compound & space group & case & functional & remark & cell volume per atom [Å³/atom] & measured \\
\hline
L12 ZrIr3 & - & +0.5% biaxial strain in the (001) plane & PBE & - & 16 & unstrained ZrIr3 (Pm-3m): volume 15.33 Å³/atom (diffraction) \\
K2PtSi2 & No. 164 & - & PET-MAD-S 1.6 (machine-learned potential) & - & 38 & - \\
In4AlGaSb6 & No. 156 & -2.4% biaxial strain in the (0001) plane & PET-MAD-S 1.6 (machine-learned potential) & - & 32 & - \\
Cu2InAlO4 & No. 164 & - & PBE & - & 12 & - \\
In3GaP2As2 & Cm & -0.5% uniaxial strain along [010] & PBEsol & - & 25 & - \\
pyrite-type MgTe2 & No. 205 & -1.5% biaxial strain in the (111) plane & r²SCAN & - & 29 & unstrained MgTe2 (Pa-3): volume 28.89 Å³/atom (diffraction) \\
LaIrGe & No. 109 & +1.6% uniaxial strain along [001] & PBEsol & - & 22 & - \\
Pt2SSe3 & P3m1 & - & PBE+D3(BJ) & - & 19 & - \\
TiMoN2 & P-6m2 & - & PBEsol & - & 10 & - \\
NaInGeS4 & No. 173 & at 2 GPa & PET-OMAD-S (machine-learned potential) & - & 27 & - \\
Mg3Zn2S5 & I4/mmm & - & r²SCAN & - & 17 & - \\
Co2Ni2SiGe3 & Pm & -1% uniaxial strain along [010] & LDA & - & 12 & - \\
Ta4VN5 & No. 187 & +1.6% biaxial strain in the (0001) plane & MACE-MPA-0 (machine-learned potential) & - & 11 & - \\
SnSi2Ge3 & No. 9 & - & revPBE & - & 25 & - \\
ThBiTe & No. 129 & - & r²SCAN & - & 32 & - \\
Si2GeC & No. 8 & +2% uniaxial strain along [010] & MACE-MPA-0 (machine-learned potential) & doubtful: it relaxed to a cell whose proportions differ from the given one's by over 8% & 15 & - \\